crystal; symmetry; case; experiment; method; remark; volume [Å³ per atom]
Fe₅GaSi₂; #139; -; -; PBEsol; -; 10.6
Pb₄SSe₂Te; #22; +3% biaxial strain in the (110) plane; -; PBEsol; doubtful: it relaxed to a cell whose proportions differ from the given one's by over 8%; 30.2
Al₄Ta₃; #139; -; -; PET-OMAD-S (machine-learned potential); -; 16.5
TiSe2; P63mc; at 1 GPa; TiSe2 (P-3m1) at ambient pressure: volume = 21.60 Å³/atom (diffraction); r²SCAN+D3(BJ); -; 21.6